Calculated properties

formula & symmetry & case & theory & mean atomic volume [Å3/atom] & lab value \\
\hline
Ni2CaSi2 & I4/mmm & at 6 GPa & LDA & 14 & - \\
Hf2YLaO7 & Imma & +0.5% biaxial strain in the (100) plane & SevenNet-l3i5 (machine-learned potential) & 14 & - \\
AlGa4InN6 & P3m1 & - & PBEsol & 12 & - \\
ZrNb4CN4 & R3m & at 7.5 GPa & r2SCAN & 11 & - \\
alpha-quartz SiO2 & - & - & rigid-ion Morse (force field) & 13 & volume 12.55 Å³/atom (diffraction) \\
PbSnSeTe & P3m1 & - & PET-OMat-S (machine-learned potential) & 42 & - \\
Na3SI & Pm-3m & - & PBE+D3(BJ) & 28 & - \\
zircon-type VTmO4 & - & +2% uniaxial strain along [110] & PBE & 13 & unstrained VTmO4 (I41/amd): volume 12.66 Å³/atom (diffraction) \\
Al2YLaO6 & P4/mmm & - & PET-OMat-S (machine-learned potential) & 11 & - \\
InGaSeTe & P-3m1 & +1% biaxial strain in the (0001) plane & r²SCAN+rVV10 & 30 & - \\
ordered Cd0.75Mg0.25 & R-3m & - & PBE & 22 & Cd0.75Mg0.25 (P63/mmc): volume 21.22 Å³/atom (diffraction) \\
ZrNbN2 & I41/amd & +3% biaxial strain in the (001) plane & LDA & 11 & - \\